Simulation summary

formula  space group  system  functional  remark  hole mass (harmonic mean over directions) [m_e]  lab value
Mo₂Se₃Te  P3m1  -  r²SCAN  -  1.069  -
Si₂GeO₆  C222  -  LDA  doubtful  2.970  -
α-LiGaO₂  R3̄m  ε_[112̄0] = +1.2%, uniaxial  WC  doubtful  1.560  -
Pb₈S₂Se₃Te₃  Pm  -  PBE  -  0.544  -
3R-MoS2  R3m  -  non-SCC DFTB+LJ (tight binding)  -  0.651  MoS2 (2H, P63/mmc): hole mass = 0.8 m_e (in the basal plane, 20 K, ARPES)
Li₂BiNbO₆  R3̄  2 GPa  r²SCAN  -  2.220  -
In₆P₅As  C222  (001) biaxial strain, ε = +1.2%  PBEsol  doubtful: the gap is so narrow that the bands may be inverted  0.063  -
Sc2GaN3  Immm  -  PBEsol  -  0.427  -
SrPbTiSnO6  Pmmm  -  PW91  doubtful  0.612  -
Ge2SiN4  Cc  -  r2SCAN+D3(BJ)-ATM  doubtful  1.304  -
TeBr₂  P4₂/mnm  1 GPa  r2SCAN+D4  -  0.687  -
CuScF₄  R3̄m  -  r²SCAN  doubtful  5.605  -